Computed values

r²SCAN gives tetragonal YBC4 [I41/amd] a net spin moment of 0.00 μB per atom.
r²SCAN gives CrSi2-type TaGe2 a bulk elastic modulus of 163 GPa.
r²SCAN gives CaCu5-type SrPt5 a calculated density of 15.75 g/cc, a decomposition energy (negative if stable) of -47 meV per atom, a cohesive energy (E_coh) of 5.63 eV/atom and a density of states at the Fermi level of 0.50 per eV per atom. Experiment gives it a density of 16.14 g/cm³ (Cu5Ca type).
r2SCANh gives NaLiO [P4/nmm] a volume of 9.8 A^3/atom.
r²SCAN gives orthorhombic YScPd [Pnma] a q_Bader(Pd) of -2.82 e.
HSE predicts that cubic ordered Ba0.25Sr0.75O [Pm-3m] has a calculated bandgap energy of 3.93 eV.
GGA-PBE predicts that orthorhombic LiBeCl3 [Cmc21] has a calculated density of 1.84 g/cc, a decomposition energy (negative if stable) of 28 meV per atom and a cohesive energy (E_coh) of 3.53 eV/atom.
r2SCAN+rVV10 gives Ruddlesden-Popper K3Zn2F7 an orientationally averaged coefficient of linear thermal expansion αL at 300 K from fully quasiharmonic r²SCAN calculations of 20.3 ×10⁻⁶ K⁻¹ and a r²SCAN fraction of the positive part of CTE(300 K) compensated by modes with γi < 0 of 2 %.
GGA-PBE predicts that orthorhombic Rb2NiAs2 [Cmcm] has a calculated density of 4.18 g/cc, a decomposition energy (negative if stable) of -27 meV per atom and a cohesive energy (E_coh) of 2.85 eV/atom.
PBEsol+DMFT at 600 K with a fixed double counting, paramagnetic predicts that SmRu2Si2 [I4/mmm] (remark: 4f levels left out; 4f moments left out) has a calculated paramagnetic-phase band gap from dynamical mean-field theory of 0.0 eV, a DMFT mass renormalization of 1.1, a DMFT electronic specific heat coefficient per formula unit of 5.7 mJ/(mol K²), an instantaneous local moment from dynamical mean-field theory of 1.43 μB and a local magnetic moment at long times in dynamical mean-field theory of 0.0 μB.
r2SCAN+U gives Bi2MnCrO6 [P1] an E_form of -1.76 eV/atom.
r2SCANh predicts that tetragonal ZnIn2S4 [I-4] has a calculated smallest direct gap of 2.70 eV, a calculated density of 4.16 g/cc and a decomposition energy (negative if stable) of 10 meV per atom. As measured, ZnIn2S4 ((III)a layered polytype, R3m) has a density of 4.38 g/cm³. As measured, ZnIn2S4 (hexagonal, P63mc) has a band gap of 2.5 eV (powder, 300 K, UV-Vis diffuse reflectance).
r2SCAN+rVV10 gives rhombohedral HfSnCl6 [R-3] a net spin moment of 0.00 μB per atom.
r2SCAN+rVV10 gives tetragonal La3WN5 [I4/mcm] a net spin moment of 0.00 μB per atom.
GGA-PBE predicts that monoclinic Dy3S3I2Br [C2/m] has an E_form of -1.86 eV/atom.
r²SCAN gives orthorhombic LiAlH4 [Pnc2] a net spin moment of 0.00 μB per atom.
r2SCAN+U predicts that ilmenite-type ZnTiO3 has an E_form of -2.67 eV/atom. As measured, it has a formation enthalpy of -309.1 kcal/mol, or -2.681 eV/atom (298 K).
r2SCAN+U+rVV10 gives Rb2MnPdBr6 [P4/mbm] a volume of 28.8 A^3/atom.
r2SCANh gives orthorhombic BaCdO2 [Pnma] a calculated bandgap energy of 2.19 eV.
r²SCAN predicts that BeO [Pm-3n] has a net spin moment of 0.00 μB per atom.
r2SCAN+U predicts that tetragonal VTcO4 [I41md] has a calculated density of 5.62 g/cc, a decomposition energy (negative if stable) of -10 meV per atom and a density of states at the Fermi level of 0.05 per eV per atom.
PET-OMAD gives tetragonal KCu2S2 [I4/mmm] an isochore slope dP/dT at 300 K computed with a machine-learned force field of 2.40 MPa/K.
the RPA on the volume (on PBEsol's orbitals) gives Tl3AsS3 [R3m] a V_RPA of 26.61 A^3/atom. Measurements on it find a volume of 26.41 Å³/atom (diffraction).
r2SCAN+rVV10 gives monoclinic Ca2Al2Se5 [P21] a net spin moment of 0.00 μB per atom.
r2SCAN linear response gives rhombohedral VSiO3 [R-3] a magnon bandwidth from linear-response theory of 330 meV, a θCW (linear response) of -1944 K, a magnon velocity vm calculated by the linear-response method of 97.1 km s⁻¹ and a Néel temperature in the mean-field approximation (linear response) of 1728 K.
r2SCAN+U predicts that BeNiF5 [P1] has a max. atomic moment of 1.68 μB, a spontaneous magnetization of 0.16 T and an energetic preference for ferromagnetism over the lowest-lying alternative ordering of 0.0 meV per magnetic atom.
r²SCAN predicts that EuNbO4 [I41/amd] (remark: the magnetic order is undecided) has a net spin moment of 0.00 μB per atom.
GGA-PBE predicts that HoPdSb [F-43m] has an E_form of -1.12 eV/atom.
r²SCAN predicts that tetragonal Ba4MgO5 [P4/nmm] has a volume of 18.8 A^3/atom.
GGA-PBE gives orthorhombic TiCoAs [Pnma] a volume of 13.6 A^3/atom.
r2SCAN+U predicts that monoclinic Li2NiMnO4 [P2/m] has an E_form of -1.92 eV/atom.
GGA-PBE gives Ti3Cu [Pm-3n] a G of 54 GPa and an elastic modulus of 140 GPa.